Simulation summary

PET-OMat-S (machine-learned potential) gives Ta4Al2CN (space group P312) a cell volume per atom of 14.3 Å3/atom.
When Co (P63/mmc) is measured, the ordered moment is 1.71 μB (powder, for Co). r2SCAN+SOC predicts that hcp cobalt has a density of states within about 0.2 eV of the Fermi energy of 0.788 states/eV per atom, a largest on-site spin moment of 1.784 μ_B, a largest absolute orbital contribution to an atom's magnetic moment of 0.083 μ_B and a relative total energy (Pm3̄n phase taken as zero) of -59.72 meV per atom.
WC predicts that stannite Cu₂HgSnS₄ has a cell volume per atom of 21.2 Å3/atom.
r2SCAN0 gives C₆H₁₆CoN₁₀O₈ (space group No. 2) a largest on-site spin moment of 2.795 μ_B.
mBEEF gives Ba₂ZrO₂Se₂ (space group No. 139) a cell volume per atom of 22.9 Å3/atom.
optPBE-vdW gives CoAu₃In₃Sn (space group No. 25) (magnetic moments reversed on every other (100) plane) a density of states within about 0.4 eV of the Fermi energy of 0.571 states/eV per atom and a largest on-site spin moment of 0.000 μ_B.
DFT (PBEsol) predicts that PdCu (space group R-3m) (at 6 GPa) has a density of states within about 0.2 eV of the Fermi energy of 0.458 states/eV per atom and a mean Fermi speed of 6.545 10⁵ m/s.
DFT (PBEsol) gives Hg₂Cd₃S₃Te₂ (space group No. 160) a cell volume per atom of 28.5 Å3/atom.
MACE-MPA-0 (machine-learned potential) gives MgIrRuFeC (space group Pmmm) (remark: not the ground state; without LO-TO splitting) a highest phonon wavenumber at q = 0 (without LO–TO splitting) of 546 cm⁻¹.
PET-OMat-S (machine-learned potential) predicts that FeTi₂S₄ (space group No. 227) (4 GPa) has a cell volume per atom of 16.7 Å3/atom.
DFT (PBEsol) predicts that VWAs₂ (space group No. 26) has an incompressibility of 180 GPa.
WC gives MnPd5As (space group P4/mmm) (spins parallel) a density of states within about 0.4 eV of the Fermi energy of 0.338 states/eV per atom, a spin polarization ratio near the Fermi energy of 37.64 % and a largest on-site spin moment of 4.025 μ_B.